MnGeO3 in R3c by PBEsol+U (remark: not the ground state) → largest on-site spin moment 4.630 Bohr magnetons [expt.: MnGeO3 (orthopyroxene (enstatite type), Pbca): ordered moment 4.04 μB (for Mn, 4.2 K, second Mn sublattice, neutron diffraction)]
NbFeO4 in Cmmm, spins alternating (010) planes by LAK → largest on-site spin moment 4.169 Bohr magnetons
Li5VF8 in Cmmm by DFT-r2SCAN → largest on-site spin moment 1.850 Bohr magnetons
FeCs3O3 in P21/c by PBE+U → largest on-site spin moment 4.130 Bohr magnetons
Mn2CoNiSb2 in R3m, +0.8% biaxial strain in the (11-20) plane by DFT-PBE → largest on-site spin moment 3.516 Bohr magnetons, energy difference ΔE with respect to the unstrained lattice 1.196 meV per atom, mean biaxial stress (tension positive) 1.484 GPa
Fe2LiNaF6 in Amm2, spins alternating (100) planes by DFT-r2SCAN → largest on-site spin moment 3.623 Bohr magnetons
Ni4TiSiO8 in F-43m by DFT-PBE → largest on-site spin moment 1.541 Bohr magnetons
TiNbO4 in I-4m2 by HSEsol → largest on-site spin moment 0.469 Bohr magnetons
Cu3Co in Cmmm, -1.5% biaxial strain in the (001) plane by DFT-PBEsol → largest on-site spin moment 1.289 Bohr magnetons, energy difference ΔE with respect to the unstrained lattice 5.634 meV per atom, mean biaxial stress (tension positive) -5.294 GPa
MnGa4 in Im-3m by DFT-PBEsol → largest on-site spin moment 1.224 Bohr magnetons [expt.: ordered moment 0.8 μB (cubic PtHg4 type, for Mn, 1.5 K, neutron powder diffraction)]
MnKRb2F7 in P4/mbm by DFT-r2SCAN → largest on-site spin moment 2.820 Bohr magnetons
glaserite-type V2LuK3O8 by DFT-r2SCAN → largest on-site spin moment 0.000 Bohr magnetons